Computed values

compound, symmetry, theory, mean atomic volume [A^3/atom], measured
Tl2CaMnCl6, R-3, r²SCAN+U+rVV10, 26.8, -
tetragonal Ba2BiHfO6, No. 87, r²SCAN, 15.6, -
trigonal CuCoGaF6, No. 163, r²SCAN+U, 12.0, -
tetragonal Ca2FeO4, No. 139, r²SCAN+U, 11.9, -
rhombohedral Pu7GeBr12, No. 148, r²SCAN+U, 36.6, -
LaFeIrSi2, I-4m2, r²SCAN, 17.2, -
monoclinic LaPdScSe3, No. 11, r²SCAN, 22.7, -
tetragonal YScMgAg, No. 99, r²SCAN, 23.6, -
monoclinic Ba3SrCa2S6, No. 12, r²SCAN+rVV10, 28.3, -
orthorhombic K2F3, No. 74, r²SCAN, 19.3, -
triclinic NaAgAu2Br6, No. 1, r²SCAN+rVV10, 28.7, -
Sr6Ga2N, P21/c, r²SCAN, 34.0, -
cubic CeZn, No. 221, r²SCAN, 24.9, volume = 25.33 Å³/atom (diffraction)
Tl2HfI4Br2, C2/m, r²SCAN+rVV10, 36.4, -
C5H6O4Zn, P2/c, r²SCAN+rVV10, 9.1, "volume = 9.66 Å³/atom (293 K, diffraction)"
cubic BaCa3Pt, No. 221, r²SCAN, 38.2, -
tetragonal LaInGa2, No. 123, r²SCAN, 23.7, -
monoclinic Na3InPa2Te6, No. 12, r²SCAN+rVV10, 32.9, -
trigonal In2As, No. 164, r²SCAN+rVV10, 24.9, -
triclinic C10H26IKN2O6, No. 2, r²SCAN+rVV10, 9.0, "volume = 9.58 Å³/atom (293 K, diffraction)"
triclinic Bi4CoFe3O12, No. 1, r²SCAN+U, 13.5, -
monoclinic Pd6AgBi2, No. 12, r²SCAN, 17.4, -
monoclinic Sr3Ga4Ge2, No. 12, r²SCAN, 25.1, -
CrRhTaO6, P42nm, r²SCAN+U, 10.7, -